Li2MgZn2Sn2S8 (space group P-4); r2SCAN; net spin moment 0.0 μB/atom
AlZr<sub>2</sub>Si (space group Amm2, No. 38); RPA on RPBE's orbitals, for r²SCAN's lowest face; surface energy γ (RPA) 1.97 J/m2
In<sub>2</sub>Tl<sub>2</sub>K<sub>2</sub>RbI<sub>7</sub> (space group I4/mmm, No. 139); DD-r²SCANH with spin-orbit coupling; computed band gap 2.9 eV
Tl4In2Cr3HfTi2Se16 (space group C2); r2SCAN; computed band gap 0.0 eV
Ta<sub>2</sub>SnZr<sub>4</sub>O<sub>14</sub> (space group C2/c, No. 15); r2SCAN; cell volume per atom 12 A^3/atom
Bi<sub>4</sub>NaS<sub>7</sub> (space group P-3m1, No. 164); r²SCAN+rVV10 (remark: the magnetic order is undecided); net spin moment 0.1 μB/atom
BaSr5V2O8(AsO4)2 (space group P-1); r2SCAN; shear elastic modulus 41 GPa; tensile modulus 105 GPa
MgB2O4 (space group P21); r2SCAN; B<sub>0</sub> 177 GPa
YTbAs<sub>2</sub> (space group P4/mmm, No. 123), (1 1 0) slab; r²SCAN+rVV10; specific surface energy 0.9 J/m2
BaSF (space group Cmce, No. 64); HSE06; computed minimum vertical gap between the valence and conduction bands 3.37 eV [measured: BaSF (C2/m): band gap = 2.7 eV (optical reflectance)]
AgTcO4 (space group I41/amd); r2SCAN; enthalpy of formation -1.2 eV per atom
Ti<sub>5</sub>Au<sub>2</sub>N<sub>4</sub> (space group R-3m, No. 166); r2SCAN; cell volume per atom 12 A^3/atom